When La5CoSn (P4/mmm) is calculated with WC, the electronic DOS in a window of about ±0.4 eV centered on the Fermi energy is 1.209 states/eV per atom.
When BaCa3Pd (P63/mmc) is calculated with r2SCAN, the unit-cell edge length a is 8.278 Å, the unit-cell parameter c is 6.766 Å, the density ρ is 3.010 g/cm3, the mean nearest-neighbor separation is 3.120 Å and the smallest interatomic separation is 2.865 Å.
We ran PET-OMAD-S (machine-learned potential) on Zr2VMo2Ir (Cmcm) and found that its formation enthalpy is -0.39 eV atom⁻¹.
We ran r2SCAN+rVV10 on the (0 0 1) FeCo4Ni7 surface (P-1) (film 18.0 angstroms in thickness) (remark: doubtful: it includes the strain energy of another functional's geometry) and found that its surface energy γ is 2.61 J m-2.
We ran PBEsol on the (010) surface of Pb3SnSSe3 (Cm) (8.5 Å film) and found that its IP is 4.52 eV.
When CdHg5S3Se3 (Cm) is calculated with TM (remark: doubtful: it includes the strain energy of another functional's geometry), the formation enthalpy is -0.18 eV atom⁻¹.
When a sheet of GeBi2S4 (R-3m) (1 layer) is calculated with HSE06, the IP is 6.50 eV.
When the neutral Ga_Sc defect (next to 3 N) in Sc4Ga2CN (P-3m1) (32-atom supercell, referenced to the pure elements) is calculated with vdW-DF2 (remark: doubtful: it includes the strain energy of another functional's geometry), the energy of formation is 2.56 eV.
We ran SCAN+rVV10 on the Br_Te defect (next to 6 Sn) in PbSnSeTe (R-3m) (substitution level 1/8) (remark: doubtful: it includes the strain energy of another functional's geometry) and found that its substitution energy E_sub is -0.31 eV.
We ran r2SCAN+rVV10 on the In_Te defect (next to 3 As) in Ge2As2Te5 (P-3m1) (substitution level 1/20) and found that its unit-cell edge length a is 4.115 Å, its unit-cell parameter c is 16.69 Å, its average bond length at the dopant site (3 nearest neighbors) is 2.786 Å and its per-atom volume change ΔV/V_0 is -1.219 %.
We ran BLYP on the (110) surface of beta-PtO2 (Pnnm) (6.4 Å film) and found that its work function is 6.35 eV.
When the neutral V_Sb defect in ordered CaAuAs0.5Sb0.5 (P3m1) (24-atom supercell, referenced to the pure elements) is calculated with PBEsol, the energy of formation is 1.32 eV.
When a neutral Sn interstitial in Sn3Pt2S10 (P-3m1) (45-atom cell, from the pure elements) is calculated with PET-OMat-S+D3(BJ) (machine-learned potential) (remark: doubtful: the cells may differ in a second way, such as a distortion that only some of them made, so their differences needn't come from the stated change), the energy of formation is 0.64 eV.
We ran PBEsol on In3Se4 (P-43m) and found that its electronic DOS in a window of about ±0.4 eV centered on the Fermi energy is 0.371 states/eV per atom.
We ran HSE06 on the neutral V_Ru defect in Nb2RuSi2 (C2/m) (30-atom supercell, referenced to the pure elements) (remark: doubtful: it includes the strain energy of another functional's geometry) and found that its energy of formation is 4.26 eV.
When cobalt phosphoselenide (CoPSe) (Pbca) is calculated with PBEsol, the volume is 14.2 Å^3/atom.
We ran r2SCAN+SOC on the Cu_Sn defect in L12 Pt3Sn (25% Cu substitution) and found that its electronic DOS in a window of about ±0.4 eV centered on the Fermi energy is 0.621 states/eV per atom.
We ran PBEsol+D3(BJ) on the (1 1 0) La2OSe2 surface (Cmc21) (film 12.0 angstroms in thickness) and found that its IP is 4.68 eV.
We ran r2SCAN on MgO (Fm-3m) and found that its unit-cell edge length a is 4.195 Å, its density ρ is 3.627 g/cm3, its mean nearest-neighbor separation is 2.097 Å and its average distance from Mg to its 6 nearest neighbors is 2.097 Å. Experiment gives it a = 4.2 Å (rock salt, powder XRD) and a density of 3.57 g/cm³ (periclase).
We ran LDA on the (11-20) MgV4AlC2 surface (P-6m2) (film 7.3 angstroms in thickness) and found that its work function is 3.87 eV.
We ran HSE06 on ordered ZnCuSn1.5Si0.5P4 (C2) and found that its calculated band gap is 0.00 eV.
When Li substituting for Pd in Pd3Au3Ga2 (P-62m) (1 in 9) is calculated with PBEsol, the substitution energy E_sub is -0.16 eV.
When the neutral Sn_Pd defect (site 1 of 3) in Pd4NiCuSn2 (Pmmm) (32-atom supercell, referenced to the pure elements) is calculated with r2SCAN, the energy of formation is 1.64 eV.
When the Ga_Zn defect in La2ZnPtO6 (C2/m) (substitution level 1/4) is calculated with PBEsol, the substitution energy E_sub is -0.02 eV.
When the Sb_Se defect (next to 1 Cd and 3 Hg) in Cd2HgSSe2 (P3m1) (substitution level 1/8) is calculated with r2SCAN, the substitution energy E_sub is 1.51 eV.
We ran PBEsol on the Hf_U defect in UReB4 (Cmmm) (substitution level 1/4) and found that its electronic DOS in a window of about ±0.4 eV centered on the Fermi energy is 0.622 states/eV per atom.
When CsCdAs (P4/nmm) is calculated with r2SCAN, the compression modulus is 22 GPa.
We ran HSE06 on a (010) slab of Ti2GaGe3 (about 11 Å thick, orientation given in the ordered crystal's axes, with hafnium in place of the outermost titanium) and found that its calculated band gap is 0.00 eV.
When the (100) surface of SnSi4C (Imm2) (3.6 Å film) is calculated with LDA, the calculated band gap is 1.02 eV.
We ran r2SCAN on the (11-20) ordered Ga0.5Al0.5As surface (P-3m1) (film 11.2 angstroms in thickness) and found that its surface energy γ is 0.32 J m-2.
We ran MACE-MPA-0 (machine-learned potential) on Ru3PtGeSi3 (P4mm) and found that its formation enthalpy is -0.41 eV atom⁻¹.
When a (0 1 0)-oriented surface of magnesium orthogermanate (Mg2GeO4) (Pbam) (film 18.0 angstroms in thickness) is calculated with HSE06, the mean nearest-neighbor separation is 1.918 Å, the vertical distance between the film's topmost and bottommost nuclei is 16.97 Å and the smallest interatomic separation is 1.819 Å.